{"formula": "magnesium cadmium oxide (Mg5Cd2O7)", "sg": "C2/m", "xc": "PBEsol", "average volume per atom [A^3/atom]": 10.5}
{"formula": "indium copper oxide (InCu7O4)", "sg": "C2/m", "case": "+3.6% biaxial strain parallel to (001)", "xc": "optB86b-vdW", "theoretical E_gap [eV]": 0.69}
{"formula": "moganite (SiO2)", "sg": "C2/c", "xc": "mBJ", "theoretical E_gap [eV]": 8.51, "measured": "SiO2 (amorphous, fused silica): band gap = 9.0 eV (298 K)"}
{"formula": "HGaO2", "sg": "P2_13", "xc": "LDA", "remark": "doubtful", "E_f [eV atom⁻¹]": -1.81, "measured": "HGaO2 (Pnma): formation enthalpy = -705.1 kJ/mol (powder, from solubility measurements and heat-capacity entropy)"}
{"formula": "Sc2InGaO6", "sg": "P-3m1", "case": "+1.6% biaxial strain in the (0001) plane", "xc": "rSCAN", "hole effective mass (harmonic mean over directions) [m0]": 0.725}
{"formula": "AlSiGeNbO8", "sg": "I-4m2", "xc": "LDA", "lowest ω_opt(Γ) (< 0 if imaginary) [1/cm]": 111.1}
{"formula": "ScBiSb2Se6", "case": "2D form", "xc": "HSE06", "remark": "doubtful", "CBM depth below vacuum [eV]": 4.83}
{"formula": "tantalum niobium antimonide (Ta5NbSb2)", "sg": "P-4m2", "case": "+2% biaxial strain parallel to (001)", "xc": "r2SCAN", "lattice parameter along the a axis [Å]": 5.386, "cell length c [Å]": 5.211, "ρ [g/cc]": 13.63, "average nearest-neighbour interatomic distance [Å]": 2.724, "smallest first-neighbour distance of antimony [Å]": 2.936, "longest center-to-vertex distance in the Sb coordination polyhedron [Å]": 3.007}
{"formula": "RuCu4Al10 intermetallic", "sg": "R-3m", "case": "+1.6% biaxial strain parallel to (0001)", "xc": "PBEsol", "strain along the (0001) plane normal [%]": -1.189}
{"formula": "Rb2FBr", "sg": "P4/mbm", "case": "-0.5% uniaxial strain along [100]", "xc": "r2SCAN", "average volume per atom [A^3/atom]": 30.4}
{"formula": "indium aluminum arsenide (InAl2As3)", "sg": "P3m1", "case": "-1% biaxial strain parallel to (0001)", "xc": "GW (G₀W₀@LDA)", "theoretical E_gap [eV]": 1.18}
{"formula": "Fe6PtAu intermetallic", "sg": "P4/mmm", "xc": "AM05", "near-Fermi-level density of states (DOS, window half-width ≈ 0.2 eV) [states/eV per atom]": 1.005, "spin polarisation near the Fermi level [%]": -62.76, "highest spin moment of any atom [μB]": 2.622}